Computed values

When ilmenite nickel titanate (R-3) is calculated with rigid-ion Morse (force field) (remark: not the ground state), the volume is 10.4 Å³/atom. When it is measured, the volume is 10.08 Å³/atom (diffraction).

When rutile VO2 (P42/mnm) is calculated with PET-OMat-S (machine-learned potential) (remark: doubtful: it relaxed to a cell whose proportions differ from the given one's by over 8%), the volume is 10.3 Å³/atom. In the lab, VO2 (P42/mnm) shows a volume of 9.77 Å³/atom (diffraction).

We ran PBE on SnSi (Imm2) and found that its volume is 27.7 Å³/atom.

When PbScY (I4/mmm) is calculated with r²SCAN, the volume is 27.2 Å³/atom.

When TaTiO4 (I-4m2) is calculated with MACE-MPA-0 (machine-learned potential), the volume is 12.5 Å³/atom.

We ran PBEsol on WNbTa4CN5 (Pm) and found that its volume is 11.2 Å³/atom.

We ran PBEsol on zinc-blende aluminum antimonide and found that its volume is 29.1 Å³/atom. Measurements on it find a volume of 28.86 Å³/atom (diffraction).

We ran PBE on Cd2SeS (P-4m2) and found that its volume is 27.9 Å³/atom.

When HgK4P2 (R-3m) is calculated with PET-MAD-S 1.6 (machine-learned potential), the volume is 35.5 Å³/atom. As measured, HgK4P2 (R-3m) has a volume of 35.78 Å³/atom (diffraction).

We ran SevenNet-0 (machine-learned potential) on NaYS2 (R-3m) and found that its volume is 23.1 Å³/atom. When NaYS2 (R-3m) is measured, the volume is 22.49 Å³/atom (302 K, diffraction).

We ran MACE-MPA-0 (machine-learned potential) on Ga2PSb (Cm) and found that its volume is 25.1 Å³/atom.

When copper cobalt sulfide (Fd-3m) is calculated with r²SCAN, the volume is 14.9 Å³/atom. In experiments on it, the volume is 15.14 Å³/atom (diffraction).

We ran PBEsol on half-Heusler TiCoAs (F-43m) and found that its volume is 14.2 Å³/atom.

We ran SevenNet-l3i5+D3(BJ) (machine-learned potential) on BiSbTe3 (R3m) and found that its volume is 32.5 Å³/atom.

When Cs2SnGeBrCl5 (Pmmm) is calculated with PBE+D3, the volume is 33.4 Å³/atom.

When magnesium metagermanate (C2/m) is calculated with PBEsol, the volume is 11.0 Å³/atom. In experiments on MgGeO3 (C2/c), the volume is 10.88 Å³/atom (293 K, diffraction).